Computed values

At the HISS level, a two-dimensional structure of SnSe (P21/m) (1 layer) (remark: doubtful: the cells may differ in a second way, such as a distortion that only some of them made, so their differences needn't come from the stated change) shows an electron affinity of 3.2 eV. Experiment gives SnSe (orthorhombic (GeS-type, Pnma)) an electron affinity of 4.03 eV ((100) face, photoemission plus optical absorption).

According to GGA-PBEsol, the (11-20) surface of CaMg2AsSb (P3m1) (9.0 Å film) has an electron affinity of 3.3 eV.